{"compound": "Mn₇GeN₂", "space_group": "Fm-3m, no. 225", "method": "r2SCAN+rVV10", "mass density [g cm⁻³]": 6.47, "E_compound − E_competing phases [meV atom⁻¹]": 51, "energy of cohesion [eV per atom]": 4.13, "total density of states (TDOS) at E_F [per eV per atom]": 0.61}
{"compound": "Tl₇AuTi₈W₈O₄₀F₈", "space_group": "Cm, no. 8", "system": "spin-restricted", "method": "r2SCANh", "average volume per atom [Å^3/atom]": 15}
{"compound": "Ba₂O(SeO₄)", "space_group": "P2₁/c, no. 14", "method": "r2SCAN+rVV10", "net magnetic moment μ [μ_B/atom]": 0.0}
{"compound": "Fe₆Ga₅", "space_group": "C2/m, no. 12", "system": "(11-1)-oriented surface", "method": "r2SCAN", "surface energy [J/m^2]": 1.7}
{"compound": "YRh₅", "space_group": "P6/mmm, no. 191", "method": "r2SCAN", "mass density [g cm⁻³]": 10.04, "E_compound − E_competing phases [meV atom⁻¹]": 79, "energy of cohesion [eV per atom]": 5.54, "total density of states (TDOS) at E_F [per eV per atom]": 1.16}
{"compound": "Na₄AgCl₅", "space_group": "I4/m, no. 87", "system": "H interstitial", "method": "r2SCAN+rVV10, against HSE06's band edges", "donor transition level below the conduction band minimum [eV]": 2.08, "acceptor ionization energy ΔE_A from the valence band edge [eV]": 2.44, "deepest defect transition level, from the nearer of the VBM and CBM [eV]": 2.08, "formation energy of H_i⁺ at the VBM [eV]": 0.43}
{"compound": "Hf₄N", "space_group": "C2/m, no. 12", "method": "r2SCAN", "average volume per atom [Å^3/atom]": 18}
{"compound": "Ta₃SiC", "space_group": "Cmcm, no. 63", "system": "(130)-oriented surface", "method": "r2SCAN", "surface energy [J/m^2]": 1.9}
{"compound": "Zn₈PbGe₃Si₄P₁₆", "space_group": "I-4, no. 82", "method": "r2SCANh", "net magnetic moment μ [μ_B/atom]": 0.0}
{"compound": "ScMn₆Ge₆", "space_group": "P6/mmm, no. 191", "method": "r2SCAN", "average volume per atom [Å^3/atom]": 14, "experiment": "volume 14.33 Å³/atom (diffraction)"}
{"compound": "KNbN₂", "space_group": "Pbca, no. 61", "method": "HSE06", "computed min. direct gap [eV]": 3.18, "computed band-gap energy (incl. SOC) [eV]": 3.17}
{"compound": "CoZr2O5", "space_group": "Cmcm", "method": "r2SCAN+U", "computed min. direct gap [eV]": 3.90}
{"compound": "Mg₃Ag₂Hg", "space_group": "P-3m1, no. 164", "method": "r2SCAN+rVV10", "E_form [eV per atom]": -0.2}
{"compound": "Sr₂Au₆Si₃", "space_group": "P-62m, no. 189", "method": "r2SCAN", "shear modulus [GPa]": 27, "elastic modulus [GPa]": 73}
{"compound": "Rb₃As₂Cl₉", "space_group": "Pnma, no. 62", "method": "r2SCAN+rVV10", "E_form [eV per atom]": -1.6}
{"compound": "CaSn₄Te₅", "space_group": "I4/mmm, no. 139", "method": "r2SCAN+rVV10", "E_form [eV per atom]": -0.6}
{"compound": "Pd5Sn2", "space_group": "Ibam", "system": "(110) surface", "method": "r2SCAN", "work function [eV]": 4.7}
{"compound": "Nb₄CoSi", "space_group": "P4/mcc, no. 124", "system": "(310)-oriented surface, spin-restricted", "method": "PBEsol", "surface energy [J/m^2]": 2.9}
{"compound": "ZnVO(PO₄)", "space_group": "C2/c, no. 15", "method": "r2SCAN+U", "largest atom-resolved magnetic moment [μ_B]": 1.51, "saturation magnetization [T]": 0.00, "ferromagnetic stabilization energy relative to the lowest competing magnetic order [meV per magnetic atom]": -1}
{"compound": "Li₃PaS₄", "space_group": "P2/c, no. 13", "method": "r2SCAN", "average volume per atom [Å^3/atom]": 19}
{"compound": "BaMnTeO₆", "space_group": "P312, no. 149", "system": "(11-22)-oriented surface, on: cation", "method": "r2SCAN", "remark": "with the H2O split", "adsorption energy of H₂O at a cation site [eV]": -1.46, "cation-site adsorption energy of CO relative to that of H₂O [eV]": 0.98}
{"compound": "AlGePo", "space_group": "R-3m", "method": "r2SCAN", "minimum site-exchange energy of two unlike atoms [eV]": 0.76}
{"compound": "NiAs-type rhodium monotelluride", "method": "r2SCAN+rVV10", "shear modulus [GPa]": 40, "elastic modulus [GPa]": 111}
{"compound": "Ta3SiTe6", "space_group": "Pnma", "method": "r2SCAN", "mass density [g cm⁻³]": 8.14, "E_compound − E_competing phases [meV atom⁻¹]": 0, "energy of cohesion [eV per atom]": 4.66, "total density of states (TDOS) at E_F [per eV per atom]": 0.37}
{"compound": "K₂LiAlP₂", "space_group": "Ibam, no. 72", "method": "r2SCAN+rVV10", "net magnetic moment μ [μ_B/atom]": 0.0}
{"compound": "Cs2Hg6S7", "space_group": "P42nm", "method": "HSE06", "computed min. direct gap [eV]": 1.53, "experiment": "band gap 1.63 eV (tetragonal)"}
{"compound": "BaYAgSe₃", "space_group": "Cmcm, no. 63", "method": "HSE06", "computed energy gap [eV]": 2.1}
{"compound": "Fe₁₁Co₅", "space_group": "P4/mmm, no. 123", "method": "r2SCAN", "shear modulus [GPa]": 110, "elastic modulus [GPa]": 278}
{"compound": "ThNi2Si2", "space_group": "I4/mmm", "system": "(112) surface, no spin", "method": "r2SCAN", "surface energy [J/m^2]": 1.8}
{"compound": "FeAsSe", "space_group": "P21/c", "method": "r2SCAN", "average volume per atom [Å^3/atom]": 16}
{"compound": "SmNb₂N₄", "space_group": "Pnma, no. 62", "method": "r2SCAN", "remark": "4f moments left out", "net magnetic moment μ [μ_B/atom]": 0.0}
{"compound": "Hg₂Cd₂ZnTe₅", "space_group": "I-4m2, no. 119", "system": "(100)-oriented surface", "method": "HSE06, as a correction to r2SCAN+rVV10", "ionisation energy calculated with HSE06 [eV]": 5.36, "electron affinity χ calculated with HSE06 [eV]": 4.39}